Simulation summary

According to r2SCAN+rVV10, NaSrAs3O9 [P-1] has a total magnetic moment per atom of 0.00 μB/atom.
According to harmonic phonons (r2SCAN+U, with PBEsol+U's Born charges), CrTi2O5 [P-1] has a lowest optical phonon frequency at Γ from r2SCAN+U (negative if imaginary) of 169 cm⁻¹, a max. phonon frequency at q = 0 (r2SCAN+U, without NAC) of 753 cm⁻¹, a minimum phonon frequency over cell-doubling q-points calculated with r2SCAN+U (negative values indicate imaginary modes) of 93 cm⁻¹, an imaginary soft-mode frequency from r2SCAN with a Hubbard U correction (most negative value, 0 if none) of 0 cm⁻¹, a maximum phonon frequency (r2SCAN+U) of 830 cm⁻¹ and an average vibrational frequency from r2SCAN with a Hubbard U correction of 401 cm⁻¹.
According to derived from the RPA on the spins' coupling (on r2SCAN+U's orbitals), rhombohedral TaFeMn₂O₆ [R3, No. 146] has a ΔE_RPA = E(FM) − E(lowest antiparallel order) of 59 meV per magnetic atom.
At the r2SCAN meta-GGA level, the (151) surface plane of MAB phase AlMn₂B₂ shows a surface energy per unit area of 2.27 J/m².
At the r2SCAN meta-GGA level, the (101̄1) surface plane of hexagonal Fe₂LaH₆ [P6/mmm, No. 191] shows a surface energy per unit area of 0.86 J/m².
According to the RPA on a second structure type (on r2SCAN's orbitals), cubic RhZrSb [F4̄3m, No. 216] has a random phase approximation (RPA) energy difference, PbFCl prototype minus this structure of 212 meV/atom and an absolute RPA energy difference relative to the PbFCl-type structure of 212 meV/atom.
According to HSE06 hybrid DFT, Ba3NiO4 [R-3c] has a computed direct band gap of 3.64 eV, a calculated density of 6.01 g/cm3 and an energy relative to the most stable decomposition products of 13 meV/atom.
At the r2SCAN+D4 level, monoclinic C₇H₇N₂SBr [C2/c, No. 15] shows a total magnetic moment per atom of 0.00 μB/atom.
According to r2SCANh, orthorhombic CdBaS₂ [Pnma, No. 62] has a formation enthalpy of -1.66 eV per atom.
According to r2SCAN meta-GGA, tetragonal Mn₂Sb [P4/nmm, No. 129] has a volume per atom of 18.9 Å3/atom. As measured, it has a volume of 18.17 Å³/atom (diffraction).
At the r2SCAN meta-GGA level, tetragonal PtK₃H₅ [P4/mbm, No. 127] shows a total magnetic moment per atom of 0.00 μB/atom.
At the the RPA on the bulk modulus (on r2SCAN's orbitals) level, Sc5PS4 [Immm] shows a B_RPA of 105 GPa.
At the r2SCAN meta-GGA level, trigonal Fe₄MnTi [P3̄m1, No. 164] shows a bulk modulus B of 122 GPa.
According to PBEsol+U+V, trigonal Fe₄SrBaO₈ [P3̄1m, No. 162] (element: Fe) has a mean U_LR of 6.28 eV, an average metal–ligand intersite Hubbard V from linear response of 1.50 eV and a fraction of d character at the top of the valence band in PBEsol+U+V of 13 %.
At the r2SCAN meta-GGA level, A15 Mo₃Ge shows a total magnetic moment per atom of 0.00 μB/atom.
At the the RPA on formation and cohesion (on r2SCAN's orbitals) level, monoclinic Te₂O₅ [P2₁, No. 4] shows an E_coh (RPA) of 3.42 eV per atom and a ΔEf^RPA of -1.03 eV per atom.
According to r2SCAN meta-GGA, orthorhombic CaLiP [Pnma, No. 62] has a calculated density of 2.27 g/cm3, an energy relative to the most stable decomposition products of -80 meV/atom and an E_coh per atom of 3.55 eV per atom.
According to r2SCAN meta-GGA, tetragonal CaSr₃Cl₄F₄ [P4mm, No. 99] has a modulus of rigidity (G) of 28 GPa and an E of 71 GPa.
At the r2SCAN meta-GGA level, CuGeAsSe [Pca21] shows a total magnetic moment per atom of 0.00 μB/atom.
According to G0W0 with spin-orbit coupling, monoclinic Ga₂Sc₄O₉ [P2₁/c, No. 14] has a computed band gap of 6.06 eV.
According to r2SCAN+U+rVV10, orthorhombic MoCaO₃ [Pnma, No. 62] has a calculated density of 5.14 g/cm3 and an energy relative to the most stable decomposition products of 6 meV/atom. As measured, it has a density of 5.171 g/cm³ (perovskite type, X-ray cell volume).
At the r2SCAN meta-GGA level, the (101̄1) surface plane of rhombohedral SrBa₂TeO₆ [R3̄, No. 148] (remark: perhaps lowered by a distortion) shows a surface energy per unit area of 1.08 J/m².
According to r2SCAN meta-GGA, monoclinic FeMnB [C2/m, No. 12] has a modulus of rigidity (G) of 135 GPa and an E of 325 GPa.
According to HSE06 hybrid DFT, monoclinic TiFeLi₂O₄ [Cm, No. 8] has a formation enthalpy of -2.42 eV per atom.
According to r2SCAN meta-GGA, orthorhombic ZnGeN₂ has a computed band gap of 2.30 eV. As measured, ZnGeN2 (Pna21) has a band gap of 3.3 eV (orthorhombic, direct).
According to r2SCAN+rVV10, tetragonal BaTe₃ [P4̄2₁m, No. 113] has a total magnetic moment per atom of 0.00 μB/atom.
According to r2SCAN+rVV10, the (011̄5) surface plane of rhombohedral ScI₃ [R3̄, No. 148] has a surface energy per unit area of 0.23 J/m².
At the r2SCAN meta-GGA level, rhombohedral Fe₂₆Mn₃ [R3m, No. 160] shows a total magnetic moment per atom of 2.03 μB/atom.
According to r2SCAN meta-GGA, the (331) surface of Heusler Co2FeGe [Fm-3m] has a work function Φ of 4.27 eV.
At the HSE06 hybrid DFT level, tetragonal ErOI [P4/nmm, No. 129] (remark: 4f levels left out) shows a computed direct band gap of 4.63 eV and a computed electronic band gap Eg with SOC included of 4.09 eV.
At the GW (G0W0 from r2SCAN) level, Bi12GeO20 [I23] shows a computed band gap of 3.82 eV. When it is measured, the band gap is 3.25 eV (photoconductivity).
At the HSE06 hybrid DFT level, rhombohedral SrRaNI [R3̄m, No. 166] shows a computed band gap of 2.04 eV.